Simulation summary

Sr6Ru2ZnO12 (C2/m), +2.4% biaxial strain in (001), no Poisson relaxation | PBEsol | mean distance to the nearest neighbour 2.109 Å | shortest distance from Sr to its first shell of neighbours 2.421 Å | longest distance from Sr to its first shell of neighbours 2.970 Å
CoPdSi2 (P21), +3% biaxial strain in (100), no Poisson relaxation | PBE | computed band gap 0.0 eV
CaH2 (Fm-3m) | vdW-DF-C09 | lowest optical phonon at the zone centre (negative if imaginary) 684.0 cm⁻¹
ordered Ge0.5Sn0.5O (P4mm) | rev-vdW-DF2 | computed smallest direct gap 1.006 eV
PbMgFeH6 (F-43m), at 16 GPa | PBEsol | lattice constant a 6.497 Å | density 7.104 g/cm³ | mean distance to the nearest neighbour 1.741 Å | shortest distance from H to its first shell of neighbours 1.582 Å | longest distance from H to its first shell of neighbours 1.582 Å | change in volume -16.29 %
rutile NbO2 | PBE | bulk modulus 234 GPa; vs experiment: NbO2 (I41/a): bulk modulus 235 GPa
Sc3InAl2N6 (C2), -2% uniaxial strain along [001] | PBE0 | computed band gap 3.1 eV
B2 TiOs | CHGNet 0.3.0 (machine-learned potential) | volume 15 Å³/atom; vs experiment: volume 14.61 Å³/atom (diffraction)
C, isolated sheet, in-plane ε_xx = ε_yy = +1.6% | SCAN | energy relative to the unstrained cell 16.89 meV/atom | mean in-plane stress, positive in tension 6.431 N/m
ZrRuSiN (R3m) | LDA (remark: without LO-TO splitting) | top optical phonon 451 cm-1
Hf4CrN5 (I4/m) | SevenNet-l3i5 (machine-learned potential) (remark: without LO-TO splitting) | top optical phonon 456 cm-1
pyrochlore Y2Hf2O7, uniaxial strain ε = +1% along [110] | PET-OMat-S (machine-learned potential) | energy relative to the unstrained cell 0.988 meV/atom | uniaxial stress, positive in tension 2.379 GPa
SnPb4SeTe4 (R3m) | rev-vdW-DF2 (remark: doubtful) | hole mass (harmonic mean over directions) 0.101 m_e
ordered Hf0.5Zr0.5VSi2 (Pmm2) | MACE-MPA-0 (machine-learned potential) | lowest optical phonon at the zone centre (negative if imaginary) 63.51 cm⁻¹
SnPtS2Te2 (P2/m), +1.5% biaxial strain in (001), no Poisson relaxation | PBEsol | computed band gap 0.0 eV
NaZnP (P4/nmm) | PBE (remark: doubtful: it includes the strain energy of another functional's geometry) | energy of formation -0.4 eV/atom
InAlN2 (P3m1) | PET-OMat-S (machine-learned potential) | energy of formation -0.6 eV/atom
WP (P-6m2), uniaxial strain ε = -2% along [11-20] | rVV10 | volume 15 Å³/atom; vs experiment: unstrained WP (Pnma): volume 14.39 Å³/atom (diffraction)
TaHf2C2Si (P3m1), lattice fixed to that of TaTi2C2Si | PBEsol | density of states within about 0.4 eV of the Fermi level 0.278 states/eV per atom
HfZrCSe (R3m), -1.2% biaxial strain parallel to (0001) | PBE (remark: doubtful: the smearing may have much effect on the result) | density of states at the Fermi level 0.298 states/eV per atom
VSe2, isolated sheet, in-plane ε_xx = ε_yy = +2% | PBE | net moment 0.3 μB/atom
Cd2AsCl (R3m), +1.2% biaxial strain parallel to (0001) | PBEsol | energy relative to the unstrained cell 2.063 meV/atom | mean in-plane stress, positive in tension 1.038 GPa
ordered PtSi0.5Ge0.5 (Pmc21) | PBE | energy of formation -0.6 eV/atom
Ag3BO3 (R32) | PBEsol | volume 13 Å³/atom; vs experiment: volume 13.59 Å³/atom (diffraction)
Sc2In2AlN5 (I4mm), +0.8% uniaxial strain along [001] | PBE | mean transverse strain -0.220 %
FePd (P3m1) | MEAM (force field) | volume 14 Å³/atom
MoP (P-6m2) | vdW-DF-cx | volume 14 Å³/atom; vs experiment: volume 14.35 Å³/atom (diffraction)
ordered InGa0.5Al0.5S3 (R3) | SevenNet-l3i5 (machine-learned potential) | shear modulus (Hill average) 24.81 GPa | Young's modulus (Hill average) 67.54 GPa | elastic constant C11 130.1 GPa | elastic constant C12 72.74 GPa | elastic constant C13 49.70 GPa | elastic constant C33 128.0 GPa
sphalerite-type CdTe, +0.5% biaxial strain parallel to (110) | PET-OMAD-S (machine-learned potential) (remark: without LO-TO splitting) | top optical phonon 143 cm-1; vs experiment: unstrained CdTe (F-43m): highest zone-centre phonon 141 cm⁻¹ (Raman scattering)
TaMg (Pm-3m) | r2SCAN (remark: doubtful) | mean Fermi velocity 4.034 10⁵ m/s
fcc Pt | RPBE | elastic constant C44 56.48 GPa | Poisson's ratio (Hill average) 0.400 | longitudinal speed of sound in a polycrystal 3.822 km/s | transverse speed of sound in a polycrystal 1.562 km/s | elastic Debye temperature 209.5 K; vs experiment: C44 76.5 GPa (fcc), Poisson's ratio 0.39 (298 K), longitudinal speed of sound 3.96 km/s (polycrystal, 293 K), transverse speed of sound 1.76 km/s, Debye temperature 240 K (fcc)
Ca2Hg3Ge (R-3m), uniaxial strain ε = +2% along [11-20] | PBE | mean transverse strain -0.719 %